Formula & Space group & System & Method & Remark & Result & measured \\
\hline
monoclinic Bi2MnO4 & P2_1/c, #14 & temperature: 300 & Boltzmann equation in the hybrid HSE06 & - & mean relative phonon linewidth at 300 K (BTE, HSE06) 4.50 %; relative coherence contribution to the lattice thermal conductivity at 300 K (BTE, HSE06) 24.00 % & - \\
orthorhombic F7PSi (010) surface & Pmn2_1, #31 & - & r²SCAN+rVV10 & - & specific surface energy 0.11 J/m² & - \\
half-Heusler FeSbTa & - & temperature: 900, bands: hse06, carriers: holes, doping: 19 & phonons at Γ and the response to a field (r²SCAN) & - & zero-frequency dielectric constant ε(0) given to AMSET 34.2; effective POP energy 43 meV & - \\
Ge5Te4I & R-3m & - & r²SCAN+rVV10 & - & current spin polarization (I_maj − I_min)/(I_maj + I_min) 0.00 %; root-mean-square Fermi speed ⟨v_F²⟩^(1/2) 6.00 10⁵ m/s; minimum plasma energy ħω_p over all directions 3.38 eV; ρλ product 22.6 10⁻¹⁶ Ω m²; ρλ along the best axis 17.0 10⁻¹⁶ Ω m²; product of bulk resistivity and mean free path along the least favourable axis 27.0 10⁻¹⁶ Ω m² & - \\
rhombohedral NiO3Si & R-3, #148 & temperature: 300, mass of: Si, mass: 178.5 & Boltzmann equation in r²SCAN+U, with Si's mass set to 178.5 & without scattering by spins & r2SCAN+U Boltzmann-transport lattice thermal conductivity κ_lat at 300 K, averaged over x, y and z, with the mass of one element artificially changed 19.88 W m⁻¹ K⁻¹; largest principal value of the r2SCAN+U BTE lattice thermal conductivity tensor at 300 K after mass substitution on one element 21.67 W m⁻¹ K⁻¹; smallest principal value of the lattice thermal conductivity tensor at 300 K from the Boltzmann transport equation with r²SCAN+U and a modified mass for one element 16.32 W m⁻¹ K⁻¹; r²SCAN+U Boltzmann-transport phonon thermal conductivity anisotropy factor (maximum/minimum) at 300 K with one element's atomic mass altered 1.33; average κL without isotope scattering at 300 K (r2SCAN+U BTE, one element's mass changed) 20.38 W m⁻¹ K⁻¹; r²SCAN+U phonon BTE thermal conductivity in the a direction at 300 K with a modified mass for one atomic species 21.67 W m⁻¹ K⁻¹ & - \\
hexagonal N2RuW & P6_3/mmc, #194 & - & r²SCAN+rVV10 & the magnetic order is undecided & maximum local magnetic moment 0.77 μB; saturation magnetic polarisation Js 0.29 T; modulus of the electron spin polarization P(EF) 31 %; energetic preference for ferromagnetism over the lowest-lying alternative ordering 1 meV per magnetic atom & - \\
hexagonal Be2Co (11-21) surface & P-62m, #189 & - & DFT-r2SCAN & perhaps lowered by a distortion & specific surface energy 2.20 J/m² & - \\
hexagonal B2CaOs3 & P6/mmm, #191 & - & DFT-r2SCAN & - & D_calc 13.15 g cm⁻³; E_compound − E_competing phases 148 meV per atom; E_coh per atom 6.62 eV atom⁻¹; DOS at EF 0.78 per eV per atom & - \\
triclinic Hf3S12Sn5 & P-1, #2 & - & r²SCAN+rVV10 & - & net spin moment 0.00 μB/atom & - \\
trigonal H6Mg2Zr & P-3m1, #164 & ISPIN = 1 & DFT-r2SCAN & - & formation energy from the elements -0.35 eV atom⁻¹ & - \\
triclinic O29Sc6Si10 & P-1, #2 & - & DFT-r2SCAN & - & static relative permittivity 8.9 & - \\
rhombohedral C5Ta6 & R-3m, #166 & - & r²SCAN+D4 & - & theoretical band gap 0.00 eV & - \\
hexagonal Cu4La3O8Sc & P6_3/mmc, #194 & temperature: 300 & Boltzmann equation in PET-MAD, on a structure that the potential relaxed and DFT didn't & - & average phonon thermal conductivity at 300 K from Boltzmann transport with an ML potential 3.21 W m⁻¹ K⁻¹; largest principal value of the lattice thermal conductivity tensor at 300 K (machine learning interatomic potential, phonon BTE) 3.58 W m⁻¹ K⁻¹; lowest principal lattice thermal conductivity (LTC) at 300 K from a phonon BTE calculation with a machine learning potential (MLP) 3.03 W m⁻¹ K⁻¹; max/min LTC anisotropy at 300 K (MLIP-BTE) 1.18; average isotopically pure lattice thermal conductivity at 300 K (BTE, machine-learning potential) 3.30 W m⁻¹ K⁻¹; mean relative phonon linewidth at 300 K (BTE, machine-learning potential) 3.61 % & - \\
trigonal In2Pb & P-3m1, #164 & - & DFT-PBEsol & - & D_calc 8.86 g cm⁻³; E_compound − E_competing phases 16 meV per atom; DOS at EF 0.52 per eV per atom & - \\
tetragonal TaW3 & P4/mmm, #123 & - & DFT-PBEsol & - & formation energy from the elements -0.09 eV atom⁻¹ & - \\
rhombohedral O6PbSnTiZr & R3m, #160 & - & DFT-r2SCAN & - & net spin moment 0.00 μB/atom & - \\
orthorhombic C4MnSc3 & Immm, #71 & - & DFT-r2SCAN & - & maximum local magnetic moment 2.56 μB; saturation magnetic polarisation Js 0.00 T; modulus of the electron spin polarization P(EF) 0.00 %; energetic preference for ferromagnetism over the lowest-lying alternative ordering -43 meV per magnetic atom & - \\
tetragonal BaFeO10Si4 & P4/ncc, #130 & - & r²SCAN+U & - & V/N 14.4 Å3/atom & volume 14.19 Å³/atom (diffraction) \\
tetragonal Ga2Nb2Ta & P4/mbm, #127 & - & r²SCAN+rVV10 & - & D_calc 10.18 g cm⁻³; E_compound − E_competing phases -26 meV per atom; E_coh per atom 6.01 eV atom⁻¹; DOS at EF 0.35 per eV per atom & - \\
tetragonal Hf3O16TiZr4 & I-4m2, #119 & - & DFT-HSE06 & - & theoretical band gap 5.27 eV & - \\
monoclinic HgO8SmW2 & P2_1/c, #14 & - & DFT-HSE06 & 4f levels left out & theoretical minimum direct energy gap 4.19 eV; theoretical electronic band gap Eg with SOC included 3.86 eV & - \\
PaCoGe & Pnma & (210) surface, no spin & DFT-r2SCAN & - & specific surface energy 1.40 J/m² & - \\
tetragonal Fe2NiPt (221) surface & P4/mmm, #123 & - & DFT-r2SCAN & - & specific surface energy 2.28 J/m² & - \\
monoclinic Cu3HfLiO6Ti & C2, #5 & - & r²SCAN+U & - & shear modulus μ 41 GPa; modulus of elasticity 111 GPa & - \\
tetragonal AsB2P & P-4m2, #115 & - & DFT-HSE06 & - & theoretical minimum direct energy gap 2.00 eV & - \\
rhombohedral LaO19Pa7 & R3m, #160 & - & DFT-r2SCAN & - & V/N 13.8 Å3/atom & - \\
trigonal GeHgTe & P3m1, #156 & - & r²SCAN+rVV10 & - & formation energy from the elements 0.02 eV atom⁻¹ & - \\
tetragonal HgLi2SnTe4 & I-42m, #121 & - & HSE06+D3 & - & theoretical minimum direct energy gap 1.36 eV; D_calc 5.76 g cm⁻³ & - \\
tetragonal AlRbTe2 & I4/mcm, #140 & - & DFT-r2SCAN & - & electronic contribution to the dielectric constant from r2SCAN 5.43 & - \\
monoclinic Br4I4Pd3Pt & P2_1, #4 & - & DFT-r2SCAN & - & shear modulus μ 6 GPa; modulus of elasticity 14 GPa & - \\
tetragonal BeLiN & P4/nmm, #129 & - & r²SCAN+rVV10 & - & V/N 7.1 Å3/atom & BeLiN (P21/c): volume 8.58 Å³/atom (diffraction) \\
orthorhombic CuGeO3 & Pmma, #51 & - & r²SCAN+U & - & formation energy from the elements -1.46 eV atom⁻¹ & - \\